DFT results

cubic strontium chloride | TASK | computed band gap 7.79 eV [expt.: band gap = 7.5 eV (Cl K and L2)]
Sr₂Si (distrontium silicide) in Pnma, #62 | LDA | computed band gap 0.22 eV
AlBN₂ in P3m1, #156, uniaxially strained by -1.5% along [11̄00] | HSE06@PBE | computed band gap 5.46 eV
cooperite (platinum(II) sulfide), uniaxially strained by +3% along [001] | LDA (remark: doubtful: the gap is so narrow that the bands may be crossed or inverted) | computed band gap 0.11 eV [expt.: PtS (tetragonal, B17, P42/mmc): band gap = 0.64 eV (polycrystal, thermal gap, p-type)]
LuTiRu2 in Fm-3m | vdW-DF | computed band gap 0.00 eV
MgGeO2 in R-3m | HSE06@PBE | computed band gap 1.87 eV
GeSi3 in P-4m2 | LDA | computed band gap 0.27 eV
rock-salt potassium chloride in Fm3̄m, #225 | LDA | computed band gap 5.09 eV [expt.: band gap = 8.7 eV (rock salt, mostly low-temperature values)]
C (carbon) in Fd3̄m, #227 | GW (G0W0 from PBE) | computed band gap 5.50 eV [expt.: band gap = 5.47 eV (diamond, 300 K)]
CdZnSe2 in P3m1, on the lattice of MgZnSe2 | HSE03 | computed band gap 1.74 eV [expt.: unstrained CdZnSe2 (alloy, F-43m): band gap = 2.1 eV (experimental value quoted from Adachi's 2009 compilation)]
matlockite-type BaFCl, at 3 GPa | LDA | computed band gap 4.96 eV
BeCdZnTe3 in P3m1 | GW (G0W0 from PBE) | computed band gap 2.12 eV
frankdicksonite (barium fluoride) | HSE06 | computed band gap 8.91 eV [expt.: band gap = 10.5 eV]
rock-salt yttrium monosulfide in Fm3̄m, #225, at 1.5 GPa | LDA | computed band gap 0.00 eV [expt.: YS (Fm-3m) at ambient pressure: band gap = 0 eV (a metal, no gap)]
Ag₂H (silver hydride) in P3̄m1, #164 | LDA | computed band gap 0.00 eV
HfTaC2 in P4/mmm | r²SCAN | computed band gap 0.00 eV
GaInBP3 in P3m1 | HSE06@PBE | computed band gap 0.90 eV
NaSn intermetallic in P4/mmm, #123, at the lattice parameters of NaBi | rev-vdW-DF2 | computed band gap 0.00 eV
wurtzite beryllium oxide, at 20 GPa | HSE03 | computed band gap 10.16 eV [expt.: BeO (wurtzite, P63mc) at ambient pressure: band gap = 10.6 eV]
CaF₂ (calcium fluoride) in Fm3̄m, #225, uniaxially strained by +0.5% along [001] | GW (G0W0 from PBE) | computed band gap 10.65 eV [expt.: unstrained CaF2 (Fm-3m): band gap = 12.6 eV]
NbWGe₄ (niobium tungsten germanide) in P4/mmm, #123 | LDA (VWN) | computed band gap 0.00 eV
bcc rubidium, at 4.5 GPa | r²SCAN | computed band gap 0.00 eV [expt.: Rb (Im-3m) at ambient pressure: band gap = 0 eV (a metal, no gap)]
pyrite iron disulfide | TPSS | computed band gap 0.42 eV
TiSiC₂ in R3m, #160 | SCAN | computed band gap 1.55 eV